rock salt AgCl, under biaxial strain of +2.4% in the (111) plane, other dimensions fixed / PBEsol (remark: doubtful) / hole mass (harmonic mean over directions): 0.664 m_e
orthorhombic ZnSiN2 in Pna2_1, #33 / PBE / lattice constant a: 5.282 Å / lattice constant b: 6.305 Å / lattice constant c: 5.069 Å / density: 4.779 g/cm³ / mean distance to the nearest neighbour: 1.827 Å; vs measured: a = 5.246, b = 6.28, c = 5.022 Å (powder XRD, on the paper's own axes)
ordered Ge0.2Si0.8C in Cm, #8, keeping the SnSi4C5 lattice / PBE / mean distance to the nearest neighbour: 1.939 Å / mean distance from the Ge site to its 4 nearest neighbours: 2.019 Å
Sn3SeTe2 in P-3m1, #164 / PBE / volume: 31.5 Å³ per atom
InN, biaxially strained by -0.5% in the (11-20) plane / PBEsol / strain normal to the (11-20) plane: 0.469 %
B2NP in P3m1, #156 / r2SCAN / formation energy: -0.28 eV per atom
ordered InAs0.5Sb0.5 in P-4m2, #115 / PET-OMAD-S (machine-learned potential) / lowest optical phonon at the zone centre (negative if imaginary): 43.69 cm⁻¹
ordered Si0.5Ge0.5 in Amm2, #38, under biaxial strain of +2.4% in the (100) plane, other dimensions fixed / Tersoff (force field) (remark: without LO-TO splitting) / highest zone-center phonon: 461 cm⁻¹; vs measured: Si0.5Ge0.5 (diamond-type random alloy, Fd-3m): highest zone-centre phonon 490 cm⁻¹ (film, 300 K, Raman scattering)
defect chalcopyrite ZnGa2S4, [100] axis strained uniaxially by +0.5% / r2SCAN / lattice constant c: 10.37 Å / density: 3.774 g/cm³ / mean distance to the nearest neighbour: 2.293 Å / shortest distance from Ga to its first shell of neighbours: 2.284 Å / longest distance from Ga to its first shell of neighbours: 2.289 Å / mean transverse strain: -0.157 %; vs measured: unstrained ZnGa2S4 (defect chalcopyrite, I-4): a = 5.274, c = 10.44 Å (298 K, structure uncertain), density 3.8 g/cm³ (structure uncertain)
NiCo2AgAl2 in P-4m2, #115, keeping the NiCo2CuAl2 lattice / PBEsol / mean distance to the nearest neighbour: 2.355 Å / mean distance from the Ag site to its 10 nearest neighbours: 2.452 Å
fluorite-type PtGa2 in Fm-3m / PBE / volume: 18.1 Å³ per atom; vs measured: volume 17.21 Å³/atom (diffraction)
HfSe3, ultrathin sheet / PBEsol / calculated band gap: 0.17 eV
Ba2PbGeF12 in C2/m, #12, [010] axis strained uniaxially by -3% / PBEsol / lattice constant a: 6.569 Å / lattice constant b: 7.237 Å / lattice constant c: 10.16 Å / density: 5.516 g/cm³ / mean distance to the nearest neighbour: 2.041 Å / shortest distance from Ge to its first shell of neighbours: 1.812 Å
BaAg2As2 in I4/mmm, +3% uniaxial strain along [100] / PET-MAD-S 1.6 (machine-learned potential) / volume: 23.8 Å³ per atom; vs measured: unstrained BaAg2As2 (I4/mmm): volume 23.02 Å³/atom (295 K, diffraction)
ordered Cd0.5Hg0.5S in P3m1, #156 / PBE / lowest optical phonon at the zone centre (negative if imaginary): 31.99 cm⁻¹
ordered PdPt3Ge0.5Si3.5 in Pm, #6 / PBEsol / density of states within about 0.4 eV of the Fermi level: 0.261 states/eV per atom